SG4 predicts that LiIrGa₂ (Fm3̄m) has a near-Fermi-level density of states (DOS, window half-width ≈ 0.2 eV) of 0.379 states/eV per atom, a Fermi-surface average of v_F of 8.226 10⁵ m/s, an intraband plasma frequency ω_p (isotropic average) of 7.410 eV and a directionally averaged resistivity–mean free path product of 8.129 10⁻¹⁶ Ω m².
DFT-r2SCAN gives Ta2B (R3m) a near-Fermi-level density of states (DOS, window half-width ≈ 0.2 eV) of 0.567 states/eV per atom, an intraband plasma frequency ω_p (isotropic average) of 3.771 eV, an intraband plasma energy for polarisation parallel to the basal plane of 4.470 eV, a c-axis unscreened plasma energy of 1.643 eV, a directionally averaged resistivity–mean free path product of 14.16 10⁻¹⁶ Ω m² and a resistivity–mean free path product in the basal plane of 10.27 10⁻¹⁶ Ω m².
DFT-HSE06 gives TaHfW4Mo2 (P-4m2) a near-Fermi-level density of states (DOS, window half-width ≈ 0.2 eV) of 0.506 states/eV per atom.
PBEsol+SOC gives MgHf₂C (R3̄m) a near-Fermi-level density of states (DOS, window half-width ≈ 0.2 eV) of 0.483 states/eV per atom and a Fermi-surface average of v_F of 3.456 10⁵ m/s.
AM05 predicts that In2AsN (P4/mmm) (at 8 GPa) has a near-Fermi-level density of states (DOS, window half-width ≈ 0.2 eV) of 0.417 states/eV per atom and a Fermi-surface average of v_F of 5.548 10⁵ m/s.
DFT-PBEsol gives BaAl₂PtSi (I4mm) a near-Fermi-level density of states (DOS, window half-width ≈ 0.2 eV) of 0.456 states/eV per atom, a VRH shear modulus G of 45.50 GPa, a Hill-averaged Young's modulus of 116.1 GPa, a stiffness matrix element C11 of 135.7 GPa, a stiffness matrix element C12 of 52.28 GPa and a stiffness matrix element C13 of 64.92 GPa.
AM05 predicts that LaZrPd₂Sb₂ (P3̄m1) (remark: doubtful: the average over energy may be far from the value at the Fermi level itself, and can even change the other way) has a near-Fermi-level density of states (DOS, window half-width ≈ 0.2 eV) of 0.543 states/eV per atom.
DFT-HSE06 predicts that CuAu₂Zn (P4/mmm) has a near-Fermi-level density of states (DOS, window half-width ≈ 0.2 eV) of 0.229 states/eV per atom.
DFT-HSE06 predicts that AgCuSb (F4̄3m) has a near-Fermi-level density of states (DOS, window half-width ≈ 0.2 eV) of 0.286 states/eV per atom and a Fermi-surface average of v_F of 11.88 10⁵ m/s.
r2SCAN+SOC predicts that La₂Y₂PSbBi₂ (P2/m) (-2.4% (100) biaxial strain) has a near-Fermi-level density of states (DOS, window half-width ≈ 0.2 eV) of 0.157 states/eV per atom.
rVV10 gives Ge3S3Se2Te (P3m1) (on the lattice of Hf3S3Se2Te) a near-Fermi-level density of states (DOS, window half-width ≈ 0.2 eV) of 0.450 states/eV per atom.
r2SCAN+rVV10 predicts that HfZrSe₂Te₂ (P3̄m1) (+1% (0001) biaxial strain) has a near-Fermi-level density of states (DOS, window half-width ≈ 0.2 eV) of 0.193 states/eV per atom.
DFT (LDA) predicts that BaSm₂O₃ (P3̄m1) (same cell size and shape as BaLa₂O₃) has a near-Fermi-level density of states (DOS, window half-width ≈ 0.2 eV) of 3.626 states/eV per atom, a near-E_F spin polarization of 95.71 % and a highest spin moment of any atom of 5.546 μ_B.
DFT-HSE06 gives Sc₂ZrN₃ (Immm) (uniaxial strain ∥ [010]: -1.5%) a near-Fermi-level density of states (DOS, window half-width ≈ 0.2 eV) of 0.157 states/eV per atom, a ΔE vs. the undeformed cell of 3.815 meV/atom and an axial stress under uniaxial loading (tensile positive) of -7.271 GPa.
r2SCAN-L gives Ru₂Ga₃ (I4/mmm) a near-Fermi-level density of states (DOS, window half-width ≈ 0.2 eV) of 0.435 states/eV per atom.
DFT-r2SCAN predicts that Hf3ScAg4 (I4mm) has a near-Fermi-level density of states (DOS, window half-width ≈ 0.2 eV) of 0.613 states/eV per atom.
PBEsol+SOC predicts that TaCo2Al (Fm-3m) (-0.75% uniaxial strain along [110]) has a near-Fermi-level density of states (DOS, window half-width ≈ 0.2 eV) of 0.472 states/eV per atom, a highest spin moment of any atom of 0.966 μ_B and a max. abs. orbital moment on a single atom of 0.054 μ_B. Experiment gives unstrained TaCo2Al (Fm-3m) an ordered moment of 0.75 μB (for Co).
DFT-PBEsol gives TaNbMoNi (F4̄3m) a near-Fermi-level density of states (DOS, window half-width ≈ 0.2 eV) of 1.133 states/eV per atom, a Fermi-surface average of v_F of 3.135 10⁵ m/s, a VRH shear modulus G of 67.07 GPa, a Hill-averaged Young's modulus of 182.9 GPa, a stiffness matrix element C11 of 284.6 GPa and a stiffness matrix element C12 of 192.9 GPa.
DFT-HSE06 gives ZnSbS (Pmn21) a near-Fermi-level density of states (DOS, window half-width ≈ 0.2 eV) of 0.095 states/eV per atom.
DFT-HSE06 gives InLuZn (P6̄2m) (same cell size and shape as MgLuZn) a near-Fermi-level density of states (DOS, window half-width ≈ 0.2 eV) of 0.491 states/eV per atom.
WC gives VPd3 (Pm-3m) (+1.5% uniaxial strain along [111]) (remark: not the ground state) a near-Fermi-level density of states (DOS, window half-width ≈ 0.2 eV) of 1.213 states/eV per atom, a Fermi-surface average of v_F of 2.158 10⁵ m/s, a near-E_F spin polarization of 87.77 % and a highest spin moment of any atom of 1.318 μ_B.
optPBE-vdW predicts that TaZrN (P4/nmm) (same cell size and shape as TaMoN) has a near-Fermi-level density of states (DOS, window half-width ≈ 0.2 eV) of 0.698 states/eV per atom.
rSCAN gives Y4AgIn (P4/mmm) a near-Fermi-level density of states (DOS, window half-width ≈ 0.2 eV) of 1.250 states/eV per atom.
HISS gives IrNiCu (I4mm) a near-Fermi-level density of states (DOS, window half-width ≈ 0.2 eV) of 0.631 states/eV per atom and a Fermi-surface average of v_F of 4.226 10⁵ m/s.
DFT-PBEsol predicts that Ti₄AuInC₂ (P6̄m2) (remark: doubtful: the average over energy may be far from the value at the Fermi level itself, and can even change the other way) has a near-Fermi-level density of states (DOS, window half-width ≈ 0.2 eV) of 0.677 states/eV per atom.
HISS gives Sr2CaAu (P4mm) a near-Fermi-level density of states (DOS, window half-width ≈ 0.2 eV) of 0.797 states/eV per atom.
WC gives SrMgLa₂ (Pmm2) a near-Fermi-level density of states (DOS, window half-width ≈ 0.2 eV) of 1.258 states/eV per atom and a Fermi-surface average of v_F of 2.597 10⁵ m/s.
SCAN gives Sn₂CuIn (P4/mmm) a near-Fermi-level density of states (DOS, window half-width ≈ 0.2 eV) of 0.402 states/eV per atom.
DFT-r2SCAN gives CaF2-type cobalt disilicide (+1% (110) biaxial strain) a near-Fermi-level density of states (DOS, window half-width ≈ 0.2 eV) of 0.329 states/eV per atom, a Fermi-surface average of v_F of 7.712 10⁵ m/s, an intraband plasma frequency ω_p (isotropic average) of 6.498 eV, a directionally averaged resistivity–mean free path product of 9.390 10⁻¹⁶ Ω m², a ΔE vs. the undeformed cell of 2.585 meV/atom and a mean in-plane normal stress in the tension-positive convention of 3.221 GPa. As measured, unstrained CoSi2 (Fm-3m) has a plasma energy of 5.8 eV (optical).
DFT (LDA) predicts that Pd₄Si₃Ge (Pm) has a near-Fermi-level density of states (DOS, window half-width ≈ 0.2 eV) of 0.248 states/eV per atom.
rVV10+SOC gives Co2CrS4 (P-42m) a near-Fermi-level density of states (DOS, window half-width ≈ 0.2 eV) of 0.786 states/eV per atom, a highest spin moment of any atom of 0.740 μ_B and a max. abs. orbital moment on a single atom of 0.023 μ_B.
MS2 gives SrPbCu₂As₂ (P3̄m1) a near-Fermi-level density of states (DOS, window half-width ≈ 0.2 eV) of 0.226 states/eV per atom.